Calculated properties

## tetragonal Al4As2PSb (No. 121)
r2SCAN results
mean atomic volume: 23.7 Å^3/atom

## rhombohedral AlAsPSc (No. 160), biaxial ε_∥ = -0.5%, (11-20) plane
PBEsol results
mean atomic volume: 23.9 Å^3/atom

## monoclinic AgAlSSe3Zn2 (No. 8)
r2SCAN results
mean atomic volume: 22.8 Å^3/atom

## hexagonal hafnium tantalum boride (HfTaB4) (No. 191)
mBEEF results
mean atomic volume: 9.3 Å^3/atom

## zinc-blende GaN, biaxial ε_∥ = +1%, (110) plane
r2SCAN results
mean atomic volume: 11.6 Å^3/atom
experiment: unstrained GaN (P63mc): volume = 11.52 Å³/atom (diffraction)

## rhombohedral Hg2Se4TeZn3 (No. 160), at 8 GPa
Stillinger-Weber (force field) results
mean atomic volume: 23.5 Å^3/atom

## PbMgSSe (C2/m)
LDA results
mean atomic volume: 22.3 Å^3/atom

## trigonal hafnium titanium oxide (Hf2TiO6) (No. 164)
vdW-DF-cx results
mean atomic volume: 13.2 Å^3/atom

## MnRh (Pm-3m)
optPBE-vdW results
mean atomic volume: 14.0 Å^3/atom
experiment: volume = 14.10 Å³/atom (diffraction)

## rhombohedral lanthanum titanium arsenide (LaTiAs2) (No. 166)
PBEsol results
mean atomic volume: 21.8 Å^3/atom

## cubic BiF6KNaRb (No. 216)
r2SCAN results
mean atomic volume: 17.9 Å^3/atom

## trigonal Al3AsInSb3 (No. 156)
PBEsol results
mean atomic volume: 28.8 Å^3/atom